Calculated properties

CoIr₂NiSi₄ [Pm] / MS2 / DOS near E_F (about ±0.2 eV) 0.288 states/eV per atom
In₆PAs₅ [P3m1] / DFT (r2SCAN) / atomic volume 28.0 Å³/atom
MnS [R-3m] / SevenNet-0 (machine-learned potential) / atomic volume 16.8 Å³/atom; vs experimental value: MnS (F-43m): volume 21.95 Å³/atom (diffraction)
BaPt₅ [P6/mmm], (0001) plane strained biaxially by +1.5%, remaining dimensions unchanged / SCAN / DOS near E_F (about ±0.2 eV) 0.538 states/eV per atom
ordered Al₀.₂₅In₀.₇₅P [P-43m] / GW (G₀W₀@PBE) / calculated direct gap E_g,dir 1.849 eV; vs experimental value: Al0.25In0.75P (alloy, P63mc): band gap 2.05 eV (nanostructure, 300 K, cathodoluminescence)
InAuTe [P6₃/mmc] / optB88-vdW / formation energy per atom -0.12 eV/atom
TaMo₃S₈ [Imm2], +4.5% biaxial strain parallel to (010) / r2SCAN+D3(BJ) / cell length a 3.358 angstrom / lattice constant b 24.07 angstrom / c-axis length 5.820 angstrom / ρ 5.120 g cm⁻³ / mean distance to the closest neighbouring atom 2.448 angstrom / shortest bond length from Mo to its first coordination sphere 2.442 angstrom
Na3Bi2 [C2/c] / DFT (r2SCAN) (remark: doubtful: it includes the strain energy of another functional's geometry) / formation energy per atom -0.42 eV/atom
TiPdSi₂ [Pmc2₁], -1% biaxial strain parallel to (010) / DFT-PBE / maximum distance from Si to its first-shell neighbors 2.963 angstrom / strain perpendicular to the (010) plane 1.417 %
In₂BiBr [Imm2] / DFT-PBEsol / maximum distance from Br to its first-shell neighbors 3.011 angstrom
Sr₂RuNbO₆ [P4/mmm] / DFT-PBE (remark: doubtful: it includes the strain energy of another functional's geometry) / formation energy per atom -2.52 eV/atom
TlSe-type TlInTe₂, +1% biaxial strain parallel to (110) / DFT-PBE (remark: doubtful: the gap is so narrow that the bands may be crossed or inverted) / calculated direct gap E_g,dir 0.384 eV